Simulation summary

[HSE06 hybrid DFT] GeAs (R3m): calculated band gap = 0.6 eV; vs experiment: GeAs (monoclinic layered, C2/m): band gap 0.8 eV (single crystal, 77 K, scanning tunnelling spectroscopy)
[HSE06 hybrid DFT] (C5H9N2)(HF2) (P2_1/m): calculated band gap = 5.3 eV
[GW (G0W0@HSE06)] GaAlSb2 (R3m): calculated band gap = 1.2 eV
[HSE06 hybrid DFT] gamma-Sr2GeSe4: calculated band gap = 2.8 eV; vs experiment: band gap 2.0 eV (optical)
[HSE06 hybrid DFT] Ca2NdRuO6 (Pc) (remark: 4f levels left out): calculated band gap = 2.7 eV
[HSE06 hybrid DFT] Cr5(PO4)4 (P-1): calculated band gap = 2.9 eV